Calculated properties

ordered In0.2Al0.8N [No. 166] (biaxial ε∥ = +0.8%, (0001) plane) was studied in r²SCAN, where its lattice constant a equals 2.965 Å, its lattice constant c equals 36.34 Å, its density equals 5.271 g/cm³, its mean distance to the nearest neighbour equals 2.074 Å, its shortest distance from In to its first shell of neighbours equals 2.258 Å and its longest distance from In to its first shell of neighbours equals 2.258 Å.
When unstrained SiC (3C, F-43m) is measured, the smallest direct gap is 6.0 eV (298 K). SiC [No. 44] (biaxial ε∥ = +1.5%, (001) plane) was studied in HSE06, where its calculated smallest direct gap equals 2.479 eV.
When unstrained InP (F-43m) is measured, the volume is 25.27 Å³/atom (diffraction). Within HSE06, rock-salt InP [Fm-3m] (-1.5% uniaxial strain along [111]) is found to have a volume of 20.5 Å³ per atom.
Within r2SCAN+D3(BJ), InGaAsSb [I212121] (remark: doubtful: it includes the strain energy of another functional's geometry) is found to have an energy of formation of -0.28 eV per atom.
Within PBEsol, ordered Mg0.5Zn0.5Se0.5Te0.5 [No. 160] is found to have a volume of 27.2 Å³ per atom.
Within WC, NaLuSb2O6 [No. 146] (remark: doubtful: it relaxed to a cell whose proportions differ from the given one's by over 8%) is found to have a hole mass (harmonic mean over directions) of 1.538 m_e.
Within LDA, TaWV2S8 [No. 25] (biaxial ε∥ = +0.8%, (010) plane) is found to have a density of states within about 0.4 eV of the Fermi level of 0.609 states/eV per atom and a largest spin moment on one atom of 0.001 μB.
Within r²SCAN, BaPd2Au [No. 166] is found to have a resistivity from phonons at 300 K (in the basal plane) of 6.521 μΩ cm, a resistivity from phonons at 300 K (along c) of 52.57 μΩ cm, an electron-phonon coupling constant λ of 0.215 and an electrons' mean free path at 300 K of 17.54 nm.